Computed values

[r2SCAN] lanthanum dititanate pyrochlore: ρ = 5.69 g/cc, formation energy ΔE_cp relative to the most competing phases = 62 meV/atom, crystal binding energy relative to isolated atoms = 6.94 eV/atom [expt.: La2Ti2O7 (monoclinic layered perovskite, P21): density 5.78 g/cm³ (theoretical density from unit cell)]
[G0W0 with spin-orbit coupling] AgMgGaTe₃ in Cm, monoclinic: computed bandgap = 1.19 eV
[diffusion Monte Carlo on cohesion (with LDA's fixed nodes, against r2SCAN+rVV10)] orthorhombic BaBr2 in Pnma: DMC correction to the cohesive energy = -0.05 eV/atom
[r2SCAN] Y₂CSe(10-14) slab in R-3m, rhombohedral: VBM depth below vacuum = 3.78 eV
[HSE06] HfZr₂N₄ in Pnma, orthorhombic: volume per atom = 12.2 Å^3/atom
[r2SCAN] MnFeGa₂(221) slab in P4/mmm, tetragonal: WF = 4.32 eV
[r2SCAN] MoCoSi(210) slab in Pnma, orthorhombic: WF = 4.83 eV
[r2SCAN+rVV10] Zn₂Sn₂SbP₃ in C2, monoclinic: ρ = 4.98 g/cc, formation energy ΔE_cp relative to the most competing phases = 32 meV/atom, crystal binding energy relative to isolated atoms = 3.15 eV/atom
[r2SCAN+DMFT at 600 K, paramagnetic] Cu2As2O7 in C2/c: max. local √⟨m_z²⟩ (DMFT) = 0.95 Bohr magnetons, largest long-time local moment (z component, paramagnetic DMFT) = 0.89 Bohr magnetons
[r2SCAN] Fe₃Pt₄Ag in P4/mmm, tetragonal: ρ = 15.13 g/cc, formation energy ΔE_cp relative to the most competing phases = 14 meV/atom, crystal binding energy relative to isolated atoms = 5.22 eV/atom, D(E_F) = 0.61 per eV per atom
[r2SCAN] Co₅SiB₂ in I4/mcm, tetragonal (remark: the magnetic order is undecided): net magnetization = 0.68 μB/atom
[r2SCAN+rVV10] ZrTiSe₄ in P2/m, monoclinic: ρ = 5.28 g/cc, formation energy ΔE_cp relative to the most competing phases = 20 meV/atom, crystal binding energy relative to isolated atoms = 5.03 eV/atom, D(E_F) = 0.03 per eV per atom
[r2SCAN+rVV10] lithium beryllium silicate (Li₂BeSiO₄) in Pc, monoclinic, (011) slab (remark: may be polar): specific surface energy = 1.20 J/m2
[HSE06] BaRh₂Si₉ in C2/c, monoclinic: computed bandgap = 0.35 eV
[r2SCAN+rVV10] CaZn₂O₃ in Immm, orthorhombic: ΔH_f = -2.10 eV/atom
[r2SCAN] Na2BeF4 in P21/c: volume per atom = 12.1 Å^3/atom [expt.: volume 12.51 Å³/atom (diffraction)]